Calculated properties

tetragonal PbTiO3
functional: DFT (PBEsol)
remark: doubtful
calculated Eg^dir: 2.184 eV

Al3P2As (#156), uniaxial strain ε = +1.5% along [1-100]
functional: PBE0@PBE
calculated Eg^dir: 3.079 eV

Nowotny–Juza LiMgAs, uniaxial strain ε = +0.75% along [001]
functional: GW (G0W0@PBE)
calculated Eg^dir: 2.495 eV

GeSi2 (P-3m1), +2.4% biaxial strain in the (0001) plane
functional: DFT (PBEsol)
calculated Eg^dir: 0.650 eV

NaLiBi2O6 (R3)
functional: DFT (PBEsol)
calculated Eg^dir: 0.696 eV

CaSrTi2O6 (#25)
functional: PBE+U
calculated Eg^dir: 2.455 eV

Ge3Si3N8 (#174), (0001)-plane biaxial strain: +2.4%, cell clamped out of plane
functional: HSE06 hybrid DFT
calculated Eg^dir: 4.118 eV

MgGeSn2N4 (#5)
functional: HSE06@PBE
calculated Eg^dir: 1.502 eV

Au2BiInO4 (P-3m1)
functional: mBJ
calculated Eg^dir: 2.460 eV

SnSiO4 (#20), +1% (001) biaxial strain
functional: HSE06@PBE
calculated Eg^dir: 4.870 eV

InS (#194)
functional: HSE06@PBE
calculated Eg^dir: 1.524 eV
observed: InS (orthorhombic, Pnnm): smallest direct gap 2.58 eV (single crystal, 10 K, optical absorption)

NaLuS2 (R-3m), +4.5% uniaxial strain along [1-100], other dimensions held
functional: HSE06@PBE
calculated Eg^dir: 4.393 eV

ScInAlN3 (P4mm)
functional: PBE0
remark: doubtful: the step to a band edge, which was taken from another method's bands, may not hold here
calculated Eg^dir: 2.157 eV

SnS2 (#227), +1% (001) biaxial strain
functional: HSE06@PBE
calculated Eg^dir: 2.025 eV
observed: unstrained SnS2 (CdI2 type, P-3m1): smallest direct gap 2.88 eV (single crystal, forbidden direct transitions, optical absorption)

CdCl2, sheet
functional: HSE06 hybrid DFT
calculated Eg^dir: 5.049 eV

Cs2TlSbBr6 (#225)
functional: HSE06@PBE
calculated Eg^dir: 1.693 eV

Ge3SiO8 (#3), strained +1.5% in shear between [001] and [010]
functional: HSE06@PBE
calculated Eg^dir: 3.866 eV

HfZrSSe3 (#156)
functional: DFT-LDA
calculated Eg^dir: 0.864 eV

InAlO3 (#161)
functional: HSE06 hybrid DFT
calculated Eg^dir: 3.852 eV

rocksalt MgS (#225)
functional: PBE0@PBE
calculated Eg^dir: 5.592 eV

HfZr3O8 (P-4m2), +0.8% uniaxial strain along [110]
functional: DFT (PBE)
calculated Eg^dir: 4.101 eV

As2Se3 (#12)
functional: r2SCAN+rVV10
calculated Eg^dir: 0.820 eV
observed: As2Se3 (phase not stated): smallest direct gap 2.0 eV (single crystal, 300 K, optical absorption)

ZrSe2 (#29)
functional: DFT-LDA
calculated Eg^dir: 0.687 eV
observed: ZrSe2 (P-3m1): smallest direct gap 1.61 eV

MgCd2ZnO4 (P3m1), +2.4% biaxial strain in the (10-10) plane, other dimensions held
functional: DFT (PBEsol)
remark: doubtful: the gap is so narrow that the bands may be crossed or inverted
calculated Eg^dir: 0.089 eV